Calculated properties

[OFR2] AgH6LiNaRh [P3m1]: formation energy = -0.22 eV/atom
[DFT (LDA)] MoO2Rb2S2 [C2/c] (remark: doubtful: it includes the strain energy of another functional's geometry): formation energy = -1.81 eV/atom
[DFT (LDA)] S2Se4SnZr2 [P3m1] (remark: doubtful: it includes the strain energy of another functional's geometry): formation energy = -1.08 eV/atom
[SevenNet-0 (machine-learned potential)] Cu5Ge [R32]: formation energy = -0.01 eV/atom
[DFT (r2SCAN)] GeSSe2Sn2 [Cm] (remark: doubtful: it relaxed to a cell whose proportions differ from the given one's by over 8%): formation energy = -0.33 eV/atom
[SevenNet-0 (machine-learned potential)] V4ReMo3 [Fmmm] (remark: doubtful: it relaxed to a cell whose proportions differ from the given one's by over 8%): formation energy = -0.10 eV/atom
[OFR2] Ge4Mn [Im-3m]: formation energy = 0.20 eV/atom
[SOGGA] O4RuW [I41md]: formation energy = -1.63 eV/atom
[OFR2] AuInPt [Imma]: formation energy = -0.33 eV/atom
[DFT-PBEsol] La3S2SeTe3Tl3 [Cm]: formation energy = -1.28 eV/atom
[DFT-PBEsol] MgAu2Al [P63/mmc]: formation energy = -0.54 eV/atom
[optB88-vdW] CaO3SeW [P1]: formation energy = -2.34 eV/atom
[PET-OMat-S (machine-learned potential)] Mn4S3Se [Cm] (remark: not the ground state): formation energy = -0.48 eV/atom
[LAK] HfNb3S6 [R-3] (remark: doubtful: it includes the strain energy of another functional's geometry): formation energy = -1.33 eV/atom
[PBEsol+D3] CaGaLaMg [F-43m]: formation energy = -0.35 eV/atom
[hybrid DFT (HSE06)] Co2NNiZn [P4/mmm]: formation energy = -0.16 eV/atom
[SevenNet-0 (machine-learned potential)] Cr3Ir2PdZr6 [Cmmm]: formation energy = -0.45 eV/atom
[r²SCAN+D3(BJ)-ATM] BiNbO4 [I41/a]: formation energy = -2.30 eV/atom
[DFT (r2SCAN)] B3CNb2Ta2W4 [Cm]: formation energy = -0.33 eV/atom
[r²SCAN+D3(BJ)-ATM] ordered BaScAgTe2.5Se0.5 [Amm2]: formation energy = -1.41 eV/atom
[hybrid DFT (HSE06)] BaCu2In [R3m]: formation energy = -0.17 eV/atom
[optB88-vdW] IrRuSe6Sr [P312]: formation energy = -0.50 eV/atom
[DFT (r2SCAN)] CuPt-type AgPd: formation energy = -0.08 eV/atom
[WC] AgCd2InO4 [I-42m] (remark: doubtful: it includes the strain energy of another functional's geometry): formation energy = -0.91 eV/atom
[DFT-PBEsol] ScTlSe2 [P63/mmc]: formation energy = -1.24 eV/atom
[vdW-DF3-opt2] Mo3NbTaTi [Cmm2]: formation energy = -0.09 eV/atom
[r²SCAN+D3(BJ)] Mg2V2O7 (magnesium pyrovanadate) [C2/m]: formation energy = -2.77 eV/atom [lab value: Mg2V2O7 (P-1): formation enthalpy = -2835 kJ/mol (298 K, Kubaschewski's thermochemical tables)]
[hybrid DFT (HSE06)] Ag3CuIn2 [P2/m]: formation energy = -0.02 eV/atom
[DFT-PBEsol] HfGaAs [P4/nmm]: formation energy = -0.62 eV/atom
[DFT-PBEsol] C3N4Si [Pm]: formation energy = 0.16 eV/atom
[DFT-PBEsol] MgTi5Al2 [Cmmm]: formation energy = -0.17 eV/atom
[rVV10] Sc4S3 [R-3m]: formation energy = -1.71 eV/atom